DFT results

Within PBE+D3(BJ), a free-standing 2D crystal of rhombohedral tungsten disulfide (3 monolayers) (remark: doubtful) is found to have an E_vac − E_CBM of 3.89 eV.
CsCl-type RuTi(110) surface (t_film = 4.3 Å) was studied in r²SCAN, where its average distance from each atom to its closest neighbor equals 2.516 angstrom, its geometric slab thickness excluding atomic radii equals 2.091 angstrom and its minimum interatomic distance equals 2.516 angstrom.
As measured, Ag3Sn (Pmmn) has a = 4.78, b = 5.968, c = 5.184 Å (diffraction, on the paper's own axes). Within PBEsol, ε-Ag₃Sn is found to have a lattice constant a of 4.787 angstrom, a b-axis lattice constant of 5.923 angstrom and a c-axis lattice parameter of 5.124 angstrom.
A neutral O vacancy (site 1 of 3) in GeSi2O6 (C2) (36-atom cell, from the pure elements) was studied in PBE+D3 (remark: doubtful: it includes the strain energy of another functional's geometry), where its formation energy equals 4.07 eV.
Within BLYP, GeSi₂ (C2/c, monoclinic) (remark: doubtful: it includes the strain energy of another functional's geometry) is found to have an E_form of 0.05 eV per atom.
Within r²SCAN, a free-standing 2D crystal of AlGaTeSe (remark: doubtful: the cell and its end members may not have kept one structure) is found to have a mixing energy relative to isostructural Al₂TeSe and Ga₂TeSe sheets of -6.332 meV per atom.
Within LDA, the (100) surface of PdBiSb (P-1) (8.0 Å film) is found to have an electron work function of 4.66 eV.
Within MS2, SnPtS₄ (C2/m, monoclinic) is found to have a calculated band gap of 0.86 eV.
Within LDA, SnSiO₄(010) surface (Cmmm, orthorhombic) (t_film = 9.8 Å) is found to have an E_vac − E_CBM of 6.42 eV.
Within PBEsol, Cd₂AsCl(11-20) surface (P3m1, trigonal) (t_film = 6.6 Å) is found to have an average distance from each atom to its closest neighbor of 2.552 angstrom, a geometric slab thickness excluding atomic radii of 5.101 angstrom and a minimum interatomic distance of 2.502 angstrom.
Within r²SCAN, P substituting for Te (next to 1 Hf and 2 Pt) in a sheet of HfPtSe3Te (16.7% P) (remark: doubtful) is found to have an electron work function of 5.23 eV.
Within PBEsol, B2 GdZn(110) surface (t_film = 5.0 Å) is found to have a largest on-site spin moment of 6.933 Bohr magnetons.
Hf₂Zr₂AuCu (C2/m, monoclinic) was studied in PBE, where its calculated band gap equals 0.00 eV.
The point defect V_Ga× in GaAlN₂ (P3m1, trigonal) (36 atoms per supercell) was studied in PBEsol, where its average displacement of first-nearest-neighbor atoms away from the defect site equals 0.157 angstrom and its maximum displacement of a host atom from its unrelaxed position equals 0.175 angstrom.
Within WC, R8 silicon(10-11) surface (H-terminated 19.6 Å slab) is found to have an electron work function of 4.10 eV.
A free-standing 2D crystal of paraguanajuatite (bismuth selenide) (3 monolayers) was studied in r²SCAN+D3(BJ), where its ionization potential (IP) equals 5.78 eV.